Computed values

- HfPtO4 (I41md): B3PW91 calculated E<sub>g</sub> (direct) 3.078 eV
- tetragonal ScAu<sub>2</sub>AsSe<sub>4</sub> (I-4, tetragonal): HSE calculated E<sub>g</sub> (direct) 1.437 eV, hole effective mass (harmonic mean over directions) 0.705 m_e
- orthorhombic gallium vanadium oxide GaVO<sub>4</sub> (Pnc2, orthorhombic), on the lattice of GaNbO4: DD-r2SCANH calculated E<sub>g</sub> (direct) 3.241 eV
- rhombohedral AgMg<sub>2</sub>O<sub>6</sub>I (R3, rhombohedral): HSE03 calculated E<sub>g</sub> (direct) 2.122 eV, 50th-percentile optical transition energy 11.07 eV
- trigonal Zn<sub>2</sub>PbSe<sub>2</sub>Te (P3m1, trigonal): GGA-PBEsol calculated E<sub>g</sub> (direct) 0.733 eV
- orthorhombic NaB<sub>6</sub>C (Amm2, orthorhombic), +3% biaxial strain in the (001) plane, other dimensions held: HSE calculated E<sub>g</sub> (direct) 2.504 eV, hole effective mass (harmonic mean over directions) 0.426 m_e, total energy per atom referenced to zero strain 20.52 meV/atom, mean in-plane normal stress in the tension-positive convention 13.09 GPa
- triclinic C<sub>4</sub>H<sub>5</sub>N<sub>3</sub>Se (P-1, triclinic): HISS calculated E<sub>g</sub> (direct) 5.117 eV
- monoclinic magnesium silver aluminum selenide MgAgAlSe<sub>3</sub> (Cm, monoclinic): rSCAN calculated E<sub>g</sub> (direct) 1.412 eV
- rhombohedral Cu<sub>3</sub>Mg<sub>2</sub>SbO<sub>6</sub> (R-3c, rhombohedral): r²SCAN calculated E<sub>g</sub> (direct) 1.419 eV
- BeCu2GeS4 (I-4): HSE calculated E<sub>g</sub> (direct) 2.524 eV
- SrTa4O11 (P6322): HSE03 calculated E<sub>g</sub> (direct) 4.921 eV
- monoclinic Cd<sub>3</sub>SbCl<sub>3</sub> (Pm, monoclinic): r²SCAN calculated E<sub>g</sub> (direct) 0.980 eV
- zinc-blende CdSe, +2.4% biaxial strain in the (110) plane, other dimensions held: SCAN calculated E<sub>g</sub> (direct) 0.780 eV [measured: unstrained CdSe (sphalerite, F-43m): band gap = 1.7 eV (300 K, direct)]
- Mg2Cd3S5 (I-4m2), on the lattice of Mg2Cd3Se5: r2SCAN+D4 calculated E<sub>g</sub> (direct) 1.963 eV
- Cd4OS3 (Pmn21), +3% uniaxial strain along [100]: HSE calculated E<sub>g</sub> (direct) 1.796 eV, total energy per atom referenced to zero strain 3.598 meV/atom, σ (uniaxial, tension positive) 1.588 GPa
- hexagonal tungsten selenide WSe<sub>2</sub> (P-6m2, hexagonal), +3% biaxial strain in the (0001) plane: TM calculated E<sub>g</sub> (direct) 1.278 eV [measured: unstrained WSe2 (P63/mmc): smallest direct gap = 1.62 eV (spectroscopic ellipsometry)]
- triclinic C<sub>2</sub>ClNO (P-1, triclinic), at 1 GPa: HSE06+D3 calculated E<sub>g</sub> (direct) 4.986 eV
- monoclinic Ga<sub>4</sub>S<sub>3</sub>Se<sub>2</sub>Te (Cm, monoclinic), on the lattice of In4S3Se2Te: MVS calculated E<sub>g</sub> (direct) 1.172 eV
- orthorhombic GaZnNO (Pca2<sub>1</sub>, orthorhombic): r²SCAN calculated E<sub>g</sub> (direct) 1.702 eV
- tetragonal MgAg<sub>2</sub>SiO<sub>4</sub> (I-4, tetragonal), at 8 GPa: DD-RSH-CAM calculated E<sub>g</sub> (direct) 4.314 eV
- α-SeO<sub>2</sub>, -3.6% uniaxial strain along [100], other dimensions held: GW (G0W0@r2SCAN) calculated E<sub>g</sub> (direct) 5.483 eV, 50th-percentile optical transition energy 8.924 eV
- tetragonal AuCs<sub>5</sub>O<sub>2</sub>Te (P4/mmm, tetragonal), +0.75% uniaxial strain along [001]: HSE calculated E<sub>g</sub> (direct) 2.205 eV, 50th-percentile optical transition energy 6.959 eV, total energy per atom referenced to zero strain 0.169 meV/atom, σ (uniaxial, tension positive) 0.209 GPa
- triclinic C<sub>4</sub>H<sub>5</sub>N<sub>3</sub>O<sub>2</sub> (P1, triclinic), at 6 GPa: RS-DDH calculated E<sub>g</sub> (direct) 3.922 eV
- trigonal Ca<sub>6</sub>SO<sub>2</sub>Cl<sub>6</sub> (P-31m, trigonal): MGGAC calculated E<sub>g</sub> (direct) 4.931 eV
- cubic sodium silver aluminum fluoride NaAg<sub>2</sub>AlF<sub>6</sub> (Fm-3m, cubic), at 6 GPa: HSE calculated E<sub>g</sub> (direct) 4.808 eV
- monoclinic Ga<sub>6</sub>PAs<sub>5</sub> (C2, monoclinic), +3% uniaxial strain along [100]: HSE calculated E<sub>g</sub> (direct) 1.272 eV, hole effective mass (harmonic mean over directions) 0.142 m_e, total energy per atom referenced to zero strain 6.797 meV/atom, σ (uniaxial, tension positive) 3.237 GPa
- monoclinic In<sub>2</sub>Ag<sub>2</sub>STe<sub>3</sub> (C2, monoclinic), at 1.5 GPa: HSEsol calculated E<sub>g</sub> (direct) 1.016 eV
- orthorhombic AlGa<sub>2</sub>B<sub>2</sub>N<sub>5</sub> (Imm2, orthorhombic): TM calculated E<sub>g</sub> (direct) 2.889 eV
- Ba2SbBr (R-3m): HSEsol calculated E<sub>g</sub> (direct) 1.490 eV, G<sub>Hill</sub> 13.22 GPa, Hill-averaged Young's modulus 33.35 GPa, C<sub>11</sub> 46.99 GPa, C<sub>12</sub> 16.41 GPa, C<sub>13</sub> 16.52 GPa
- tetragonal beryllium cadmium tin oxide BeCdSnO<sub>4</sub> (I-4, tetragonal): TM calculated E<sub>g</sub> (direct) 1.676 eV
- tetragonal sodium cadmium indium sulfide NaCd<sub>2</sub>InS<sub>4</sub> (I-42m, tetragonal): revM06 calculated E<sub>g</sub> (direct) 3.928 eV
- Zn7HgSe7Te (P3m1), +1% uniaxial strain along [0001]: HSE calculated E<sub>g</sub> (direct) 1.024 eV, total energy per atom referenced to zero strain 0.692 meV/atom, σ (uniaxial, tension positive) 0.972 GPa